{"formula": "aluminum diboride (AlB2)", "sg": "P6/mmm, No. 191", "case": "-0.5% uniaxial strain parallel to [0001]", "xc": "OFR2", "atomic volume [Å3/atom]": 8.5}
{"formula": "intermetallic TaW", "sg": "Cmmm, No. 65", "xc": "DFT (r2SCAN)", "atomic volume [Å3/atom]": 16.8}
{"formula": "Cs2CdO2 (cesium cadmium oxide)", "sg": "I4/mmm, No. 139", "xc": "r²SCAN+rVV10", "atomic volume [Å3/atom]": 27.6}
{"formula": "YCuP (yttrium copper phosphide)", "sg": "P-62m, No. 189", "xc": "r²SCAN+SOC", "atomic volume [Å3/atom]": 17.3}
{"formula": "PdAlO2 (palladium aluminum oxide)", "sg": "R-3m, No. 166", "xc": "HSE12", "atomic volume [Å3/atom]": 10.2}
{"formula": "PdAu2In", "sg": "P4/mmm", "xc": "r²SCAN+rVV10", "atomic volume [Å3/atom]": 17.3}
{"formula": "Pb5SiC2", "sg": "R3m", "xc": "DFT (LDA)", "atomic volume [Å3/atom]": 23.2}
{"formula": "alpha-Sn", "sg": "Fd-3m", "case": "+2% biaxial strain in the (111) plane", "xc": "PET-MAD-S 1.6 (machine-learned potential)", "atomic volume [Å3/atom]": 36.7, "experimental value": "unstrained Sn (Fd-3m): volume 34.19 Å³/atom (diffraction)"}
{"formula": "In2MnZnF6", "sg": "Fm-3m", "case": "+1% biaxial strain in the (110) plane", "xc": "hybrid DFT (HSE06)", "atomic volume [Å3/atom]": 15.1}
{"formula": "CsK2BiF6 (cesium potassium bismuth fluoride)", "sg": "R3, No. 146", "xc": "hybrid DFT (HSE06)", "atomic volume [Å3/atom]": 22.5}
{"formula": "Sr3Al2As4", "sg": "C2/c", "case": "at 1.5 GPa", "xc": "r²SCAN+D3(BJ)", "atomic volume [Å3/atom]": 25.8}
{"formula": "A15 Zr3Au", "sg": "Pm-3n", "xc": "DFT (PBEsol)", "atomic volume [Å3/atom]": 20.2, "experimental value": "volume 20.64 Å³/atom (diffraction)"}